Calculations on columbite nickel(II) niobate with r²SCANh yield a theoretical band gap of 3.76 eV. As measured, it has a band gap of 2.2 eV (columbite-type orthorhombic).

Calculations on the barium iron selenide BaFe<sub>2</sub>Se<sub>3</sub> (No. 62) with DFT-HSE06 yield a theoretical band gap of 1.97 eV. As measured, it has a band gap of 0.25 eV (single crystal, 300 K, optical conductivity onset from reflectivity).

Calculations on Na2MoO4 (Fd-3m) with r²SCAN0 yield a theoretical band gap of 7.29 eV. As measured, it has an optical gap of 4.57 eV (absorption edge from [F(R)hv]^2 plot, UV-Vis diffuse reflectance).

With revTPSS, we obtain for lanthanum oxysulphate (No. 15) a theoretical band gap of 4.94 eV. In the lab, it shows a band gap of 5.3 eV (monoclinic).